Calculated properties

Task: estimate the r²SCAN result for In2GaAlO6 (space group R3) (+4.5% biaxial strain in the (10-10) plane).
Answer: V/N 11.4 A^3/atom

Q: What does GGA-PBEsol give for MoP (space group P63/mmc) (started as P63/mmc)?
A: The V/N is 14.1 A^3/atom.
When MoP (P-6m2) is measured, the volume is 14.35 Å³/atom (diffraction).